sodium ferrite (NaFeO2) in C2/m, (001) biaxial strain, ε = -1.5% by LAK → largest local magnetic moment (spin contribution) 4.122 μB [experiment: unstrained NaFeO2 (β, Pna21): ordered moment 4.2 μB (for Fe, 290 K)]
ScNaCs2F6 in Fm-3m, using the Cs2NaMnF6 cell parameters by PBEsol → mean nearest-neighbour distance 2.259 Å, mean bond length between the Sc site and its 6 nearest neighbours 2.021 Å
InGaSSe, sheet by PBEsol → mean 2D Young's modulus 63.74 N/m
NiMnP in P-62m, (11-20) biaxial strain, ε = -1.6% by PBEsol → unit-cell parameter a 5.736 Å, cell length c 3.349 Å, D_calc 7.432 g/cm3, mean nearest-neighbour distance 2.223 Å, shortest Mn nearest-neighbour distance 2.295 Å, distance from Mn to its farthest first-shell neighbor 2.644 Å
GaOsSr2O6 in Fm-3m by MACE-MPA-0 (machine-learned potential) (remark: not the ground state) → formation energy per atom -2.15 eV atom⁻¹
Al7Cu in C2/m by PBEsol → V/N 15.4 A^3/atom
Ga3In2Hf3 in P-6m2 by r2SCAN (remark: doubtful: it includes the strain energy of another functional's geometry) → formation energy per atom -0.21 eV atom⁻¹
NaLuSSe in I41md, under uniaxial strain of +1.5% in the [110] direction by PBE → frequency of the lowest Γ-point optical mode (negative values denote imaginary frequencies) 49.12 cm⁻¹, mean high-frequency relative permittivity 6.081, polarization-averaged long-wavelength refractive index 2.466
Pd6GeSi5 in P4mm by PBEsol → V/N 14.2 A^3/atom
Hf2BiKO6 in I-42m by LAK → formation energy per atom -2.97 eV atom⁻¹
Al2CuRh in P4mm by PBE → formation energy per atom -0.49 eV atom⁻¹
GeSSe in Pc by SevenNet-0 (machine-learned potential) (remark: doubtful: it relaxed to a cell whose proportions differ from the given one's by over 8%) → G_H 9.08 GPa, modulus of elasticity (Hill average) 22.94 GPa, maximum zone-centre phonon frequency ω_max of the modelled cell 345.3 cm⁻¹, energy relative to the ordered I212121 structure 0.267 meV atom⁻¹, Hill-averaged Poisson ratio 0.263, speed of sound (longitudinal, polycrystalline) 2.763 km/s
HgCaOS in P63mc, (0001) biaxial strain, ε = -1.6% by r2SCAN (remark: without LO-TO splitting) → ω_max(Γ) 536 cm⁻¹
W2NbCN2 in C2 by PET-OMat-S (machine-learned potential) → V/N 10.7 A^3/atom
TiSTe, sheet, +1% biaxial strain in its plane by PBEsol → strain energy 1.601 meV atom⁻¹, avg. in-plane σ_2D (tension > 0) 0.688 N/m
rocksalt niobium(IV) carbide in Fm-3m, (111) biaxial strain, ε = -4.5% by PBEsol → unit-cell parameter a 4.370 Å, D_calc 8.389 g/cm3, mean nearest-neighbour distance 2.185 Å, shortest C nearest-neighbour distance 2.185 Å, distance from C to its farthest first-shell neighbor 2.185 Å, (111) out-of-plane strain 3.487 % [experiment: unstrained NbC (cubic, Fm-3m): density 7.82 g/cm³ (298 K); unstrained NbC (γ, fcc (rock-salt), Fm-3m): a = 4.461 Å]
Bi2Sb4Se2Te7 in C2/m, under uniaxial strain of +2.4% in the [010] direction by PBE+D3(BJ) → V/N 31.1 A^3/atom
lithium zinc niobate (LiZnNbO4) in P4122, under uniaxial strain of +1.6% in the [001] direction by PET-OMAD-S (machine-learned potential) → strain energy 0.749 meV atom⁻¹, uniaxial tensile stress (negative in compression) 1.415 GPa
PdBeF6 in R-3, (0001) biaxial strain, ε = -1.2% by PBE → unit-cell parameter a 4.757 Å, cell length c 12.82 Å, D_calc 4.548 g/cm3, mean nearest-neighbour distance 1.789 Å, shortest Be nearest-neighbour distance 1.766 Å, distance from Be to its farthest first-shell neighbor 1.766 Å
zincblende cadmium(II) sulfide in F-43m, (111) biaxial strain, ε = +0.75% by PBE → frequency of the lowest Γ-point optical mode (negative values denote imaginary frequencies) 212.0 cm⁻¹
tetragonal cesium superoxide, (001) biaxial strain, ε = -3.6% by r2SCAN → V/N 21.6 A^3/atom [experiment: unstrained CsO2 (I4/mmm): volume 24.55 Å³/atom (diffraction)]
CdF2 in P6222 by TPSS → calculated E_g^dir 4.138 eV [experiment: CdF2 (Fm-3m): smallest direct gap 8.4 eV]
ordered Ge0.25Si0.75 in Pm by GW (G₀W₀@PBE) → calculated energy gap 0.98 eV
LaLuO3 in P3m1 by r2SCAN → V/N 14.6 A^3/atom
ordered Mg0.5Zn0.5O in Pmm2, P-4m2 ordering by r2SCAN → energy relative to the ordered Pm structure -1.743 meV atom⁻¹
ordered Si0.5Ge0.5 in Pmma, (100) biaxial strain, ε = +2.4% by PW91 → frequency of the lowest Γ-point optical mode (negative values denote imaginary frequencies) 103.5 cm⁻¹
ordered Hf0.5Ti0.5O2 in P-4m2, external pressure of 12 GPa by r2SCAN → unit-cell parameter a 3.430 Å, cell length c 5.012 Å, D_calc 8.175 g/cm3, mean nearest-neighbour distance 1.968 Å, shortest Ti nearest-neighbour distance 1.945 Å, distance from Ti to its farthest first-shell neighbor 1.945 Å [experiment: Hf0.5Ti0.5O2 (Pbcn) at ambient pressure: density 7.21 g/cm³]
WC-type NbN in P-6m2 by r2SCAN → V/N 11.1 A^3/atom [experiment: volume 10.44 Å³/atom (diffraction)]
Sc2BaB2O7 in R32 by r2SCAN+rVV10 → orientationally averaged effective hole mass (harmonic average) 2.463 m_0
AgPO3 in R3m by PBE → formation energy per atom -1.19 eV atom⁻¹
TiSi3O8 in P3m1 by r2SCAN (remark: doubtful: it includes the strain energy of another functional's geometry) → formation energy per atom -3.06 eV atom⁻¹
NbKS3 in R3m, under uniaxial strain of -1.5% in the [0001] direction by PBE → strain energy 1.069 meV atom⁻¹, uniaxial tensile stress (negative in compression) -0.811 GPa